In the lab, unstrained Ca3WO6 (P21/c) shows a volume of 12.91 Å³/atom (diffraction).
Task: estimate the r2SCAN result for Ca3WO6 (P21/c) (-1.2% uniaxial strain along [100]).
Answer: mean atomic volume 12.9 Å³/atom

Q: What does PBEsol give for full-Heusler MnCo2Al?
A: The mean atomic volume is 11.1 Å³/atom.

Q: What does SevenNet-l3i5 (machine-learned potential) give for copper zinc oxide (CuZnO2) (No. 141)?
A: The mean atomic volume is 9.8 Å³/atom.

Q: What does r2SCAN give for MgAs2O6 (No. 113)?
A: The mean atomic volume is 9.7 Å³/atom.

Task: estimate the MACE-MPA-0 (machine-learned potential) result for Ag4AlGaB2S8 (C2).
Answer: mean atomic volume 19.1 Å³/atom

Task: estimate the PBEsol result for hafnium tungsten nitride (Hf2W2N3) (No. 44) (-1% biaxial strain in the (010) plane).
Answer: mean atomic volume 11.6 Å³/atom

Task: estimate the r2SCAN+SOC result for the Ca-In-Sn compound CaInSn (No. 194) (at 0.5 GPa).
Answer: mean atomic volume 26.6 Å³/atom

Q: What does PET-OMat-S (machine-learned potential) give for SrCu2O3 (Pmmn)?
A: The mean atomic volume is 13.7 Å³/atom.